1. RuNiCo2 (space group R3m): MACE-MPA-0 (machine-learned potential) stiffness matrix element C44 107.7 GPa, νH 0.275, longitudinal sound speed in the polycrystalline material 6.285 km/s, aggregate shear-wave velocity VS 3.501 km/s, ΘD (elastic) 508.2 K
2. hexagonal AlMoCo₆ (space group P6̄m2): SevenNet-l3i5 (machine-learned potential) stiffness matrix element C44 69.74 GPa, νH 0.361, longitudinal sound speed in the polycrystalline material 5.859 km/s, aggregate shear-wave velocity VS 2.732 km/s, ΘD (elastic) 406.4 K
3. Fe3Co2Pt7 (space group P-4m2): MACE-MPA-0 (machine-learned potential) stiffness matrix element C44 126.3 GPa, νH 0.311, longitudinal sound speed in the polycrystalline material 4.845 km/s, aggregate shear-wave velocity VS 2.538 km/s, ΘD (elastic) 348.5 K
4. tetragonal Ga₃As₂Sb (space group I4̄m2): PBEsol stiffness matrix element C44 45.59 GPa, νH 0.249, hardness (Vickers, empirical estimate) 5.532 GPa, longitudinal sound speed in the polycrystalline material 4.502 km/s, aggregate shear-wave velocity VS 2.603 km/s, ΘD (elastic) 295.8 K
5. rhombohedral ordered Sr₂AsCl₀.₂Br₀.₈ (space group R3̄m): PET-OMat-S (machine-learned potential) stiffness matrix element C44 12.25 GPa
6. tetragonal Zr₂Nb₃C₂N₃ (space group I4mm): PET-MAD-S 1.6 (machine-learned potential) stiffness matrix element C44 101.7 GPa, νH 0.262, longitudinal sound speed in the polycrystalline material 7.415 km/s, aggregate shear-wave velocity VS 4.209 km/s, ΘD (elastic) 614.8 K
7. rhombohedral Rb₂Cs₂PBr (space group R3̄m): PBE (remark: doubtful) stiffness matrix element C44 4.38 GPa, νH 0.283, longitudinal sound speed in the polycrystalline material 2.075 km/s, aggregate shear-wave velocity VS 1.142 km/s, ΘD (elastic) 102.0 K
8. rhombohedral ordered GeS₀.₅Se₀.₅ (space group R3̄m): LDA stiffness matrix element C44 77.46 GPa, νH 0.208, longitudinal sound speed in the polycrystalline material 5.238 km/s, aggregate shear-wave velocity VS 3.181 km/s, ΘD (elastic) 382.8 K
9. rhombohedral NaY₂FeO₆ (space group R3̄): SevenNet-l3i5 (machine-learned potential) stiffness matrix element C44 17.43 GPa, νH 0.356, longitudinal sound speed in the polycrystalline material 4.615 km/s, aggregate shear-wave velocity VS 2.180 km/s, ΘD (elastic) 314.8 K
10. trigonal InAuSb₂ (space group P3m1): PET-OMat-S (machine-learned potential) stiffness matrix element C44 5.49 GPa, νH 0.426, longitudinal sound speed in the polycrystalline material 2.731 km/s, aggregate shear-wave velocity VS 0.979 km/s, ΘD (elastic) 103.1 K
11. cubic Pt (space group Fm3̄m): PBE stiffness matrix element C44 82.97 GPa, νH 0.385, longitudinal sound speed in the polycrystalline material 4.038 km/s, aggregate shear-wave velocity VS 1.750 km/s, ΘD (elastic) 235.6 K; vs observed: C44 = 76.5 GPa (single crystal, 300 K), Poisson's ratio = 0.39 (298 K, annealed), longitudinal speed of sound = 3.96 km/s (298 K), transverse speed of sound = 1.73 km/s (293 K), Debye temperature = 240 K (compiled low-temperature limit)
12. WZ GaAs, with the lattice vectors of AlAs: GFN1-xTB (tight binding) stiffness matrix element C44 24.81 GPa, νH 0.349, longitudinal sound speed in the polycrystalline material 5.016 km/s, aggregate shear-wave velocity VS 2.414 km/s, ΘD (elastic) 289.7 K; vs observed: unstrained GaAs (F-43m): Poisson's ratio = 0.24, longitudinal speed of sound = 5.12 km/s, transverse speed of sound = 3.35 km/s (single crystal, 300 K, piezoelectrically active shear mode); unstrained GaAs (zincblende, F-43m): Debye temperature = 344 K (300 K)
13. wurtzite GaSb (space group P6₃mc): CHGNet 0.3.0 (machine-learned potential) stiffness matrix element C44 2.45 GPa, νH 0.384, hardness (Vickers, empirical estimate) 1.002 GPa, longitudinal sound speed in the polycrystalline material 2.573 km/s, aggregate shear-wave velocity VS 1.116 km/s, ΘD (elastic) 121.0 K; vs observed: GaSb (F-43m): Poisson's ratio = 0.248 (isotropic average of measured elastic constants), longitudinal speed of sound = 4.26 km/s (298 K), transverse speed of sound = 2.52 km/s; GaSb (zinc blende, F-43m): microindentation hardness = 469 kgf/mm² (20 g load, PMT-3 microhardness tester); GaSb (zincblende, F-43m): Debye temperature = 266 K (300 K)
14. tetragonal Ag₃Al₄ (space group I4/mmm): PET-OMAD-S (machine-learned potential) stiffness matrix element C44 36.24 GPa, νH 0.343, longitudinal sound speed in the polycrystalline material 4.704 km/s, aggregate shear-wave velocity VS 2.302 km/s, ΘD (elastic) 303.9 K
15. trigonal ordered MnZn₀.₅Hg₀.₅Sb₂ (space group P3̄m1): MACE-MPA-0 (machine-learned potential) (remark: not the ground state) stiffness matrix element C44 14.54 GPa
16. Ti4BNS2 (space group P-3m1): PET-OMat-S (machine-learned potential) stiffness matrix element C44 145.2 GPa
17. WSiO4 (space group P-421m): CHGNet 0.3.0 (machine-learned potential) stiffness matrix element C44 60.00 GPa, νH 0.343, longitudinal sound speed in the polycrystalline material 6.598 km/s, aggregate shear-wave velocity VS 3.227 km/s, ΘD (elastic) 499.3 K
18. trigonal ordered In₀.₅Al₀.₅N (space group P3m1), with the lattice vectors of ScAlN₂: MACE-MPA-0 (machine-learned potential) stiffness matrix element C44 38.06 GPa, νH 0.367, longitudinal sound speed in the polycrystalline material 6.744 km/s, aggregate shear-wave velocity VS 3.087 km/s, ΘD (elastic) 446.2 K
19. trigonal Ge₃SSe₂ (space group P3̄m1): PBEsol stiffness matrix element C44 72.22 GPa, νH 0.204, longitudinal sound speed in the polycrystalline material 4.990 km/s, aggregate shear-wave velocity VS 3.043 km/s, ΘD (elastic) 364.7 K
20. KBaI2Br (space group P4/mmm): SevenNet-0 (machine-learned potential) stiffness matrix element C44 1.36 GPa, νH 0.400
21. rhombohedral Y₂Sc₅N₇ (space group R3̄m): PET-MAD-S 1.6 (machine-learned potential) stiffness matrix element C44 149.3 GPa
22. hexagonal HfWN₂ (space group P6̄m2): PET-OMat-S (machine-learned potential) stiffness matrix element C44 149.8 GPa, νH 0.339, longitudinal sound speed in the polycrystalline material 5.529 km/s, aggregate shear-wave velocity VS 2.727 km/s, ΘD (elastic) 408.1 K
23. rhombohedral MoNiSi₄ (space group R3̄m): MACE-MPA-0 (machine-learned potential) (remark: doubtful: it relaxed to a cell whose proportions differ from the given one's by over 8%) stiffness matrix element C44 118.0 GPa
24. PbSnC2 (space group P3m1): r2SCAN (remark: doubtful) stiffness matrix element C44 64.27 GPa, νH 0.239, longitudinal sound speed in the polycrystalline material 5.026 km/s, aggregate shear-wave velocity VS 2.945 km/s, ΘD (elastic) 376.1 K